First-principles data

- Rb2SbCl6 (P4/mmm): r²SCAN E_form -1.58 eV/atom
- Bi2O5Te (Cmc21): r²SCAN+D3 average volume per atom 15.9 Å³ per atom; vs experiment: Bi2O5Te (Aem2): volume = 16.48 Å³/atom (diffraction)
- MnAuTe2 (I-42d): r²SCAN ρ_calc 6.96 g cm⁻³, atomization energy per atom 3.04 eV/atom, density of states at the Fermi level 0.37 per eV per atom
- K2(BF4)Cl (P-4m2): r²SCAN high-frequency dielectric constant ε_∞ (r2SCAN) 1.95
- CeLiCs2Br6 (Fm-3m): r²SCAN+U E_form -2.11 eV/atom
- InAuCd2Se4 (I-4): r²SCAN+rVV10 magnetic moment per atom 0.00 μB per atom
- GaTcSi (P4/nmm): r²SCAN elastic shear modulus 156 GPa, tensile modulus 371 GPa
- K2SiN2 (Ibam), spin polarization neglected: r²SCAN+rVV10 average volume per atom 16.1 Å³ per atom
- NbCsSe3 (Cmc21): r²SCAN+rVV10 average volume per atom 30.2 Å³ per atom
- MgI2O8 (P-1): r²SCAN magnetic moment per atom 0.00 μB per atom
- MgBr2O6 (P21/c): r²SCAN magnetic moment per atom 0.00 μB per atom
- V4Zr3Ge4 (I4/mmm): PBEsol ρ_calc 7.21 g cm⁻³, density of states at the Fermi level 0.42 per eV per atom
- TaI4Br (C2/c): r²SCAN+D4 lattice energy 81.6 kJ/mol
- FeO (P21/m): r²SCAN+U E_form -1.40 eV/atom; vs experiment: FeO (NaCl type, Fm-3m): formation enthalpy = -266 kJ/mol
- AgLi2F5 (C2/c): r²SCAN+rVV10 elastic shear modulus 18 GPa, tensile modulus 47 GPa
- AgCoF3 (Imma): r²SCAN maximum local moment m_max 2.60 Bohr magnetons, magnetic polarization J 0.00 T, FM stabilisation energy against the most favourable competing order -29 meV per magnetic atom
- FeAgI4 (I-42m): r²SCAN+rVV10 average volume per atom 37.0 Å³ per atom
- La2RuIrC4 (Pc): r²SCAN E_form -0.33 eV/atom
- IrBaP (P213): PBE elastic shear modulus 32.6 GPa, tensile modulus 88 GPa
- TaV3Re4 (Im-3m): r²SCAN average volume per atom 14.4 Å³ per atom
- Gd2O2Se (P-3m1): r²SCAN ρ_calc 7.83 g cm⁻³, energy relative to competing phases -105 meV/atom, atomization energy per atom 6.59 eV/atom
- Sn3NaSbTe5 (R3m): r²SCAN+rVV10 average volume per atom 31.8 Å³ per atom
- B2 TlBr: DD-RSH-CAM with spin-orbit coupling calculated DD-RSH-CAM minimum direct gap minus fundamental gap 0.44 eV
- TiK3F6 (P21/c): a test of r²SCAN+U's magnetic order (no splitting calculated) average altermagnetic splitting ⟨ΔE⟩ from HSE06 0.000 eV
- Ta3CoB6 (Pmmn): PBE average volume per atom 9.4 Å³ per atom
- InNdLi2 (Fm-3m): r²SCAN average volume per atom 21.4 Å³ per atom
- NaVF3 (P6322): r²SCAN+U magnetic moment per atom 0.00 μB per atom
- MnClF (Pmmn): r²SCAN+rVV10 ρ_calc 3.26 g cm⁻³, atomization energy per atom 4.12 eV/atom
- Ga4Pt3Ba (P4/mmm), spin polarization neglected: r²SCAN E_form -0.77 eV/atom
- TaHfAlO6 (P-31c): PBE average volume per atom 11.2 Å³ per atom
- NdTl (Pm-3m): PBE E_form -0.39 eV/atom
- Ag2SeO4 (Fddd): r²SCAN average volume per atom 14.7 Å³ per atom; vs experiment: volume = 14.60 Å³/atom (diffraction)